Computed values

formula & space group & method & remark & result & experiment \\
\hline
Na4Mn2O5 & Fddd & DFT (r2SCAN) & - & site magnetic moment (max.) 3.11 μB; magnetization 0.00 T; FM stabilisation energy against the most favourable competing order -149 meV per magnetic atom & - \\
L10 MnPd & No. 123 & DFT (r2SCAN) & - & site magnetic moment (max.) 4.12 μB; magnetization 0.00 T; absolute spin polarisation at the Fermi level 0.00 %; FM stabilisation energy against the most favourable competing order -162 meV per magnetic atom & MnPd (CuAuI type, P4/mmm): ordered moment = 4.4 μB (for Mn, 298 K, neutron diffraction) \\
thortveitite-type Mn$_{2}$P$_{2}$O$_{7}$ & No. 12 & r²SCAN+U & - & site magnetic moment (max.) 4.26 μB; magnetization 0.00 T; FM stabilisation energy against the most favourable competing order -2 meV per magnetic atom & - \\
Mn13Fe3 & Amm2 & DFT (r2SCAN) & - & site magnetic moment (max.) 3.62 μB; magnetization 0.32 T; absolute spin polarisation at the Fermi level 18 % & - \\
Sc7Tl3 & Cmmm & DFT (r2SCAN) & the magnetic order is undecided & site magnetic moment (max.) 0.56 μB; magnetization 0.00 T; absolute spin polarisation at the Fermi level 0.00 %; FM stabilisation energy against the most favourable competing order -10 meV per magnetic atom & - \\
La2TiN3 & Immm & DFT (r2SCAN) & - & site magnetic moment (max.) 0.21 μB; magnetization 0.00 T; FM stabilisation energy against the most favourable competing order -17 meV per magnetic atom & - \\
Gd3TcO7 & Amm2 & DFT (r2SCAN) & the magnetic order is undecided & site magnetic moment (max.) 6.88 μB; magnetization 0.00 T; FM stabilisation energy against the most favourable competing order -7.8 meV per magnetic atom & - \\
MnFeCoGe & F-43m & DFT (r2SCAN) & - & site magnetic moment (max.) 2.97 μB; magnetization 1.03 T; absolute spin polarisation at the Fermi level 81 %; FM stabilisation energy against the most favourable competing order 16 meV per magnetic atom & saturation moment per atom = 1.05 μB (polycrystal, 3 K, vibrating sample magnetometry) \\
Ti2CrPd & P4/mmm & DFT (r2SCAN) & - & site magnetic moment (max.) 1.22 μB; magnetization 0.06 T; absolute spin polarisation at the Fermi level 46 %; FM stabilisation energy against the most favourable competing order 9 meV per magnetic atom & - \\
YVFe$_{11}$ & No. 44 & DFT (r2SCAN) & - & site magnetic moment (max.) 2.91 μB; magnetization 1.68 T; absolute spin polarisation at the Fermi level 29 % & - \\
NiHf$_{2}$N$_{2}$ & No. 164 & DFT (r2SCAN) & the magnetic order is undecided & site magnetic moment (max.) 0.26 μB; magnetization 0.00 T; absolute spin polarisation at the Fermi level 0.00 %; FM stabilisation energy against the most favourable competing order -3 meV per magnetic atom & - \\
MoFe$_{2}$ Laves phase & - & DFT (r2SCAN) & - & site magnetic moment (max.) 2.72 μB; magnetization 1.60 T; absolute spin polarisation at the Fermi level 0.00 %; FM stabilisation energy against the most favourable competing order 23 meV per magnetic atom & - \\